First-principles data

Q: What does DFT (PBEsol) give for tetragonal TiTa$_{2}$C$_{3}$ (titanium tantalum carbide) [I4/mmm]?
A: The density of states within about 0.2 eV of the Fermi level is 0.308 states/eV per atom, the Drude plasma energy (mean over directions) is 6.732 eV, the Drude plasma energy (in the basal plane) is 6.766 eV, the Drude plasma energy (along c) is 6.662 eV, the resistivity times mean free path, ρλ (mean over directions) is 8.621 10⁻¹⁶ Ω m² and the resistivity times mean free path, ρλ (in the basal plane) is 8.686 10⁻¹⁶ Ω m².

Q: What does PBE+D2 give for zinc-blende boron monoarsenide?
A: The electron effective mass is 0.30 m_e.

Task: estimate the DFT-LDA result for B2 CuPd [Pm-3m] (ε$_{biax}$ = -1.5% in the (110) plane).
Answer: calculated band gap 0.00 eV
Experimentally, unstrained CuPd (Pm-3m) has a band gap of 0 eV (metallic, no gap).

Task: estimate the PET-OMat-S (machine-learned potential) result for tetragonal Al$_{3}$AsSb$_{2}$ [I-4m2] (remark: without LO-TO splitting).
Answer: highest zone-center phonon 344 cm-1

Task: estimate the DFT-LDA result for ScPd2Ga [Fm-3m] (remark: without LO-TO splitting).
Answer: highest zone-center phonon 244 cm-1

Task: estimate the PET-MAD-S 1.6 (machine-learned potential) result for TiRuAgGa [I-4m2].
Answer: elastic constant C44 69.45 GPa and Poisson's ratio (Hill average) 0.370

Q: What does DFT (PBEsol) give for LiPd [P-6m2]?
A: The volume is 13.5 Å³/atom.
As measured, it has a volume of 13.70 Å³/atom (diffraction).

Task: estimate the HSE06 hybrid DFT result for tetragonal Li$_{2}$CN$_{2}$ (dilithium cyanamide) [I4/mmm] (biaxially strained by +3% in the (001) plane, cell otherwise fixed).
Answer: calculated band gap 4.84 eV

Task: estimate the DFT-LDA result for tetragonal ordered Ge$_{0.5}$Si$_{0.5}$O$_{2}$ [I-4].
Answer: electron effective mass 0.53 m_e

Q: What does DFT (PBEsol) give for cubic Cs$_{2}$GeCl$_{6}$ (caesium hexachlorogermanate) [Fm-3m]?
A: The density is 3.446 g/cm³, the mean distance to the nearest neighbour is 2.602 Å, the lattice constant a is 10.20 Å and the mean distance from the Ge site to its 6 nearest neighbours is 2.312 Å.
As measured, it has a density of 3.45 g/cm³ ((NH4)2PtCl6 type, single crystal) and a = 10.23 Å (K2PtCl6 type).

Q: What does DFT (PBEsol) give for cubic LiBaF$_{3}$ (barium lithium fluoride) [Pm-3m] (+3% uniaxial strain parallel to [001])?
A: The lowest optical phonon at the zone centre (negative if imaginary) is 106.4 cm⁻¹, the mean lattice thermal conductivity at 300 K is 2.188 W/(m K), the lattice thermal conductivity across the c axis at 300 K is 2.255 W/(m K), the lattice thermal conductivity along the c axis at 300 K is 2.053 W/(m K) and the mean lattice thermal conductivity at 300 K with a single isotope of each element is 2.196 W/(m K).

Task: estimate the r2SCAN meta-GGA result for kotulskite (palladium monotelluride) (ε$_{biax}$ = +0.75% in the (0001) plane).
Answer: density of states within about 0.2 eV of the Fermi level 0.492 states/eV per atom, mean Fermi velocity 5.960 10⁵ m/s, Drude plasma energy (mean over directions) 5.647 eV, Drude plasma energy (in the basal plane) 5.133 eV, Drude plasma energy (along c) 6.556 eV and resistivity times mean free path, ρλ (mean over directions) 10.31 10⁻¹⁶ Ω m²

Task: estimate the PBEsol on HSE06 bands with spin–orbit coupling result for zinc-blende gallium monoarsenide [F-43m] (ε$_{biax}$ = +1.5% in the (001) plane).
Answer: electron mobility at 300 K (mean over directions) 10080 cm²/(V s), electron mobility at 300 K (in the strained plane, on average) 9832 cm²/(V s), electron mobility at 300 K (normal to the strained plane) 10570 cm²/(V s), hole mobility at 300 K (mean over directions) 798.2 cm²/(V s), hole mobility at 300 K (in the strained plane, on average) 574.8 cm²/(V s) and hole mobility at 300 K (normal to the strained plane) 1245 cm²/(V s)
When unstrained GaAs (F-43m) is measured, the electron mobility is 8000 cm²/(V s) (295 K, Hall mobility) and the hole mobility is 450 cm²/(V s) (295 K, Hall mobility).

Task: estimate the DFT-LDA result for cubic Cs$_{2}$GeH$_{6}$ [Fm-3m].
Answer: formation energy -0.21 eV/atom

Q: What does GFN1-xTB (tight binding) give for B2NP [Amm2]?
A: The volume is 10.7 Å³/atom.

Task: estimate the DFT-LDA result for β1-trinickel silicide.
Answer: volume 10.1 Å³/atom